Computed values

compound  symmetry  case  experimental value  theory  remark  result
ScNiCr2O6  #146  -  -  hybrid DFT (HSE06)  -  largest spin moment on one atom 2.823 μB
RbZnCrF6  #149  -  -  DFT (r2SCAN)  -  largest spin moment on one atom 2.856 μB
LiOsCl6  R-3m  at 1 GPa  -  DFT (PBEsol)  -  largest spin moment on one atom 1.868 μB
β-oxygen  -  -  -  LDA+SOC  -  largest spin moment on one atom 0.800 μB; largest orbital moment on one atom, in size 0.000 μB
strontium iron niobate (Sr2FeNbO6)  #12  -  -  BLYP  not the ground state  largest spin moment on one atom 3.938 μB
Ba2ULi2S5  #12  -  -  DFT (r2SCAN)  -  largest spin moment on one atom 1.908 μB
VPtS4  #8  spins up-up-down  -  DFT (LDA)  -  largest spin moment on one atom 0.276 μB; energy relative to the parallel start 7.655 meV per V atom
CsDyO2  #166  on the lattice of RbDyO2  -  hybrid DFT (HSE06)  -  largest spin moment on one atom 4.878 μB
NaBaVF6  #149  +0.5% biaxial strain in the (0001) plane  -  TASK  -  largest spin moment on one atom 1.970 μB
NpNi2Si2  #139  +1.5% biaxial strain in the (110) plane  -  DFT (r2SCAN)  doubtful: the result may have an error that comes from the set-up or the analysis  largest spin moment on one atom 3.479 μB
LaCrO3  R-3c  -3% biaxial strain in the (10-10) plane  unstrained LaCrO3 (Pnma): ordered moment 2.8 μB (powder, for Cr, neutron diffraction)  mBJ  -  largest spin moment on one atom 2.620 μB
Ca3CoO  Pm-3m  spins up-up-down  -  optPBE-vdW  -  largest spin moment on one atom 1.452 μB; energy relative to the parallel start 53.83 meV per Co atom
VTe  Cmcm  +1.2% uniaxial strain along [100]  -  DFT (LDA)  -  largest spin moment on one atom 2.321 μB
ZnMnAsO  #129  spins 90° spiral  -  DFT (PBEsol)  -  largest spin moment on one atom 3.731 μB; energy relative to the parallel start 4.078 meV per Mn atom
NbCoNiAl  F-43m  -  -  DFT (r2SCAN)  doubtful  largest spin moment on one atom 1.410 μB
MnBiO4  #141  spins up-down-up-down  -  DFT (PBEsol)  -  largest spin moment on one atom 1.563 μB; energy relative to the parallel start 8.731 meV per Mn atom
Ca2AlCrF10  #2  at 6 GPa  -  DFT (PBEsol)  -  largest spin moment on one atom 2.788 μB
ZrVSi2O7  C2  spins ferromagnetic  -  DFT (LDA)  -  largest spin moment on one atom 2.431 μB
Mg7MnO8  #123  +0.5% uniaxial strain along [110]  -  hybrid DFT (HSE06)  -  largest spin moment on one atom 4.548 μB; median energy of the optical transitions 14.49 eV
nickel tantalate (NiTa2O6)  #136  -  ordered moment 1.93 μB (tri-rutile, for Ni, 2 K, neutron powder diffraction)  DFT (r2SCAN)  -  largest spin moment on one atom 1.676 μB; median energy of the optical transitions 6.809 eV
LiLa2OsO6  #14  -  ordered moment 1.81 μB (powder, for Os, 3.5 K, neutron diffraction)  DFT (PBEsol)  -  largest spin moment on one atom 1.912 μB
Na2MnSnSe4  #82  -  -  B1WC  -  largest spin moment on one atom 4.331 μB
Li2PbMnCl6  #2  spins up-up-down  -  CAM-B3LYP  -  largest spin moment on one atom 4.536 μB; energy relative to the parallel start -0.260 meV per Mn atom
C12H10CuN12  #2  -  -  HSE06+D3(BJ)  -  largest spin moment on one atom 0.748 μB
PdF2-type NiF2  Pa-3  spins parallel  NiF2 (rutile with small orthorhombic distortion below TN, P42/mnm): ordered moment 1.96 μB (single crystal, for Ni, 10 K, high-energy nonresonant magnetic x-ray diffraction)  DD-RSH-CAM  -  largest spin moment on one atom 1.866 μB
Rb2MoOCl5  #107  -1% biaxial strain in the (110) plane  -  DFT (r2SCAN)  -  largest spin moment on one atom 0.878 μB; energy relative to the unstrained cell 0.530 meV/atom; mean in-plane stress, positive in tension -0.240 GPa
Rb2AgCrI6  #164  spins ferromagnetic  -  rMGGAC  -  largest spin moment on one atom 3.207 μB
MnPtNi2N  #123  spins parallel  -  hybrid DFT (HSE06)  -  largest spin moment on one atom 3.844 μB
Ba2NiOsO6  #225  -  ordered moment 2.13 μB (for Ni, 5 K, neutron powder diffraction in 45 kOe)  hybrid DFT (HSE06)  -  largest spin moment on one atom 1.744 μB
Ag2MnGeO5  #129  -  -  DFT (r2SCAN)  -  largest spin moment on one atom 3.750 μB
Zn5CuSiO8  #71  -  -  DFT (r2SCAN)  doubtful: two programs disagree under PBEsol  largest spin moment on one atom 0.625 μB
Li2NiO2  #164  spins parallel  -  PBEsol+U  -  largest spin moment on one atom 1.716 μB